compound & case & method & average volume per atom [Å³ per atom] & observed \\
\hline
sphalerite-type cadmium(II) telluride & -2% (001) biaxial strain & Stillinger-Weber (force field) & 33.7 & unstrained CdTe (F-43m): volume 34.01 Å³/atom (diffraction) \\